Benchmark for LiBaAlF6 (P21/c)

Volume. Calculations give 12.78 Å³/atom with r²SCAN. Experiment gives 12.84 Å³/atom (296 K, diffraction).